DFT results

[r2SCAN meta-GGA] Bi4IrO9 (space group No. 1): volume per atom = 14.8 A^3/atom
[r2SCAN meta-GGA] V4CrRh (space group Cmmm): volume per atom = 13.0 A^3/atom
[r²SCAN+U+rVV10] GaNbO2F4 (space group No. 5), no spin: volume per atom = 12.5 A^3/atom
[r2SCAN meta-GGA] CaMn2As2 (space group I4/mmm): volume per atom = 20.4 A^3/atom
[r²SCAN+rVV10] YBiSnO6 (space group No. 150): volume per atom = 13.2 A^3/atom
[r²SCAN+U] Sr2LaCoO5 (space group No. 11): volume per atom = 14.1 A^3/atom
[r²SCAN+rVV10] NbVS3 (space group P312): volume per atom = 17.3 A^3/atom
[r2SCAN meta-GGA] Ta2N (space group Pnnm), no spin: volume per atom = 13.2 A^3/atom
[r²SCANh] Sr9Ga20O34Cl10 (space group No. 147): volume per atom = 15.1 A^3/atom
[r2SCAN meta-GGA] Ga2O3 (space group No. 206), no spin: volume per atom = 9.9 A^3/atom; vs experimental value: Ga2O3 (C2/m): volume = 10.44 Å³/atom (273 K, diffraction)
[r2SCAN meta-GGA] Ba2Sn (space group No. 225): volume per atom = 49.8 A^3/atom
[r²SCAN+U] Cu2NiF8 (space group No. 4): volume per atom = 10.9 A^3/atom
[r2SCAN meta-GGA] Ca2RuIn (space group No. 225): volume per atom = 23.6 A^3/atom
[r²SCAN+rVV10] Sn3O2 (space group No. 4): volume per atom = 21.1 A^3/atom
[r2SCAN meta-GGA] HBO2 (space group No. 29): volume per atom = 6.9 A^3/atom; vs experimental value: HBO2 (P21/c): volume = 8.88 Å³/atom (diffraction)
[r²SCAN+rVV10] Ru3Bi5 (space group No. 147): volume per atom = 27.4 A^3/atom